| Crystal | Space group | System | measured | Method | Remark | Result |
|---|---|---|---|---|---|---|
| yttrium aluminum nitride YAl3N4 | Cmmm, No. 65 | - | - | GGA-PBE | - | volume 10.1 Å³ per atom |
| wurtzite ZnO | P63mc | (10-10) surface, 11.4 Å film | bulk ZnO (P63mc): band gap = 3.37 eV (300 K) | PBE0@PBE | - | calculated smallest valence-to-conduction band gap at the same k-point 3.228 eV |
| scandium aluminum antimonide ScAlSb2 | R3m, No. 160 | (11-20) slab, film 4.5 angstroms in thickness | - | GGA-PBE | - | average nearest-neighbor distance ⟨d_NN⟩ 2.687 Å; film thickness (nucleus to nucleus) 2.320 Å; shortest interatomic distance d_min 2.623 Å |
| CoNiGe2 | Pmn21 | - | - | GGA-PBE | - | density of states within about 0.2 eV of the Fermi energy 0.364 states/eV per atom |
| indium yttrium scandium nitride In2YScN4 | P3m1, No. 156 | - | - | GGA-PBEsol | - | a-axis lattice constant 3.594 Å; cell parameter along the c axis 11.18 Å; theoretical density 5.570 g/cm^3; average nearest-neighbor distance ⟨d_NN⟩ 2.143 Å; average distance from Sc to its 4 nearest neighbors 2.132 Å |
| Al4AsP3 | P-43m, No. 215 | - | - | DFT-LDA | doubtful: it includes the strain energy of another functional's geometry | E_mix (ref. AlP and AlAs, both F-43m) 4.823 meV atom⁻¹ |
| gamma-copper monoiodide | F-43m, No. 216 | - | volume = 27.74 Å³/atom (diffraction) | GFN1-xTB (tight binding) | - | volume 29.7 Å³ per atom |
| cobalt sulfoantimonide | P213, No. 198 | - | CoSbS (Pbca): band gap = 0.62 eV (single crystal, 10 K, absorption edge in optical conductivity) | HSE | - | calculated smallest valence-to-conduction band gap at the same k-point 1.620 eV |
| TiSn3S4Te2Se2 | Cm, No. 8 | - | - | GGA-PBEsol | - | average distance from Se to its 4 nearest neighbors 2.850 Å |
| dicopper antimonide | P4/nmm, No. 129 | - | - | PBE+D3(BJ) | - | density of states within about 0.4 eV of the Fermi energy 0.302 states/eV per atom |
| zirconium tin sulfide ZrSn4S10 | P-3m1, No. 164 | neutral tin self-interstitial, 45-site supercell | - | PBE+D3(BJ) | - | highest spin moment of any atom 0.001 μB |
| caesium triiodide | Pnma, No. 62 | (001) slab, film 5.0 angstroms in thickness | - | DFT-LDA | - | E_vac − E_CBM 4.15 eV |
| hafnium molybdenum silicide HfMoSi | Pnma, No. 62 | (010) slab, film 3.5 angstroms in thickness | - | GGA-PBE | - | density of states within about 0.2 eV of the Fermi energy 0.733 states/eV per atom |
| titanium tantalum niobium nitride TiTaNb2N4 | P3m1, No. 156 | at a (0001) biaxial strain of +1.5% | - | r²SCAN | - | density of states within about 0.4 eV of the Fermi energy 0.303 states/eV per atom |
| indium gallium magnesium oxide InGaMgO4 | R3m, No. 160 | (11-20) slab, film 8.4 angstroms in thickness | - | GGA-PBEsol | - | average nearest-neighbor distance ⟨d_NN⟩ 1.956 Å; film thickness (nucleus to nucleus) 6.925 Å; shortest interatomic distance d_min 1.849 Å |
| Ge2Si | I4/mmm | sheet, 1 layer | - | rev-vdW-DF2 | - | cleavage energy 0.75 J/m2 |